{"compound": "LiSiON", "space_group": "Pca2₁, #29", "method": "DD-RSH-CAM", "computed band gap [eV]": 8.85}
{"compound": "iron mononitride (FeN)", "space_group": "F4̄3m, #216", "method": "DFT-r2SCAN", "computed band gap [eV]": 0.13}
{"compound": "Cu₂ZnSiTeS₃", "space_group": "P1, #1", "method": "DFT-HSE06", "computed band gap [eV]": 2.32}
{"compound": "Fe5Si3", "space_group": "P63/mcm", "method": "DFT-r2SCAN", "computed band gap [eV]": 0.00, "observed": "band gap 0 eV (metallic, no gap)"}
{"compound": "strontium orthoplumbate (Sr₂PbO₄)", "space_group": "Pbam, #55", "method": "GW (G0W0@r2SCAN)", "computed band gap [eV]": 2.97, "observed": "optical gap 1.75 eV (roughly, at room temperature, by diffuse reflectance, on a powder)"}
{"compound": "MnNi₆Al", "space_group": "Fm3̄m, #225", "method": "DFT-r2SCAN", "computed band gap [eV]": 0.00}
{"compound": "Li₂CdO₂", "space_group": "P3̄m1, #164", "method": "DFT-HSE06", "computed band gap [eV]": 3.60}
{"compound": "MgSiAsP", "space_group": "Cc", "method": "r2SCAN+rVV10", "computed band gap [eV]": 1.46}